First-principles data

Heusler InAu2Sc / PET-OMAD-S (machine-learned potential) / volume: 18.6 Å³/atom; vs lab value: volume 18.73 Å³/atom (diffraction)